Simulation summary

SbCuS2 [P3m1, #156]
functional: GW (G₀W₀@PBEsol)
calculated bandgap: 0.3 eV
measured: SbCuS2 (Pnma): band gap 1.4 eV (powder, diffuse reflectance)

rock salt calcium oxide [Fm-3m, #225], (001)-plane biaxial strain: +2.4%
functional: GW (G₀W₀@LDA)
calculated lowest direct band-gap energy E_dir: 6.482 eV
measured: unstrained CaO (NaCl structure, Fm-3m): smallest direct gap 6.88 eV (2 K, at X)

rock salt aluminum nitride
functional: GGA-PBEsol
volume per atom: 8 Å³ per atom
measured: AlN (P63mc): volume 10.43 Å³/atom (diffraction)

HfNbCN [P3m1, #156]
functional: GGA-PBEsol
elastic stiffness constant C13: 143.6 GPa
elastic stiffness constant C33: 593.6 GPa
elastic stiffness constant C44: 125.0 GPa
Drude ħω_p (rms average over x, y and z): 3.412 eV
basal-plane Drude plasma energy ħω_p: 2.784 eV
Drude plasma frequency for light polarized along c: 4.407 eV

zinc blende indium phosphide [F-43m, #216], (111)-plane biaxial strain: +0.75%
functional: GGA-PBEsol
lattice constant a: 5.894 Å
ρ: 4.729 g cm⁻³
mean nearest-neighbour distance: 2.546 Å
shortest In–neighbor distance in the first coordination shell: 2.546 Å
longest In–X distance (X = first-shell neighbor): 2.555 Å
out-of-plane strain normal to (111): -0.450 %
measured: unstrained InP (cubic, F-43m): density 4.79 g/cm³; unstrained InP (sphalerite, F-43m): a = 5.869 Å (298 K)

nickel monoiodide (NiI) [Fm-3m, #225]
functional: GGA-PBEsol
300 K electron mean free path: 5.749 nm

rock-salt CdS [Fm-3m]
functional: GGA-PBE
volume per atom: 21 Å³ per atom
measured: CdS (F-43m): volume 24.81 Å³/atom (diffraction)

3C-silicon carbide [F-43m, #216], under uniaxial strain of +2.4% in the [110] direction
functional: GFN1-xTB (tight binding)
hole effective mass (harmonic mean over directions): 0.733 m_0
strain-induced change in total energy: 6.911 meV per atom
uniaxial stress (tension positive): 8.131 GPa
measured: unstrained SiC (3C, F-43m): hole mass 0.45 m_e

GaBPSb [P3m1], -4.5% uniaxial strain along [0001]
functional: GGA-PBEsol
calculated bandgap: 0.4 eV

TiV2B6 [R-3m]
functional: WC
remark: doubtful: it includes the strain energy of another functional's geometry
mixing energy relative to TiB2 and VB2 in the P6/mmm structure: 4.552 meV per atom

hafnium diboride (HfB2) [P6/mmm, #191], lattice parameters set to TiB2 values
functional: GGA-PBEsol
mean nearest-neighbour distance: 1.949 Å
mean Hf-site bond distance (CN = 12): 2.361 Å

rock-salt SrSe [Fm-3m], +1.5% uniaxial strain along [001]
functional: WC
hole effective mass (harmonic mean over directions): 0.406 m_0

LiZnN [F-43m]
functional: GGA-PBEsol
bulk modulus B_0: 126 GPa

rock salt calcium sulfide [Fm-3m, #225], (111)-plane biaxial strain: +0.8%
functional: r²SCAN
volume per atom: 23 Å³ per atom
measured: unstrained CaS (Fm-3m): volume 23.03 Å³/atom (diffraction)

Ag2CuRu [P3m1, #156]
functional: PET-OMat-S (machine-learned potential)
heat of formation: 0.3 eV per atom

gamma titanium aluminide, (001)-plane biaxial strain: +3%
functional: GGA-PBEsol
lowest Γ-point phonon frequency excluding acoustic modes (imaginary reported as negative): 276.6 cm^-1
ρ_ab (phonon-limited, 300 K): 17.47 μΩ·cm
phonon resistivity ρ_ph parallel to c at T = 300 K: 26.65 μΩ·cm
dimensionless electron–phonon coupling λ_el-ph: 0.405
300 K electron mean free path: 5.036 nm
measured: unstrained TiAl (phase not stated): resistivity 48.5 μΩ cm (fused sample)

lithium fluoride (LiF) [Fm-3m, #225], under uniaxial strain of +1% in the [001] direction
functional: r²SCAN
calculated lowest direct band-gap energy E_dir: 10.60 eV
measured: unstrained LiF (Fm-3m): band gap 13.7 eV (single crystal, optical absorption)

ruthenium dioxide (RuO2) [P4_2/mnm, #136], under uniaxial strain of +1.5% in the [110] direction
functional: SevenNet-0 (machine-learned potential)
strain-induced change in total energy: 1.448 meV per atom
uniaxial stress (tension positive): 2.914 GPa

B11 TiAu [P4/nmm, #129]
functional: vdW-DF-C09
volume per atom: 17 Å³ per atom
measured: TiAu (Pm-3m): volume 17.23 Å³/atom (diffraction)

SrMg2N2 [P-3m1, #164], (0001)-plane biaxial strain: -0.8%
functional: r²SCAN
volume per atom: 14 Å³ per atom

NaCl-type sodium iodide
functional: DFT-LDA
calculated bandgap: 3.4 eV
measured: band gap 5.9 eV

titanium (Ti) [Fm-3m, #225], +1.6% (111) biaxial strain, out-of-plane dimension fixed
functional: GGA-PBE
basal-plane ρλ: 5.654 10⁻¹⁶ Ω m²
out-of-plane (c-axis) ρλ product: 5.918 10⁻¹⁶ Ω m²
strain-induced change in total energy: 7.380 meV per atom
⟨σ_∥⟩ (tension positive): 3.962 GPa

alpha-NiS [P63/mmc], at 5 GPa
functional: GGA-PBEsol
basal-plane ρλ: 14.32 10⁻¹⁶ Ω m²
out-of-plane (c-axis) ρλ product: 6.954 10⁻¹⁶ Ω m²

CdAg2S2 [P-3m1, #164]
functional: GGA-PBEsol
volume per atom: 19 Å³ per atom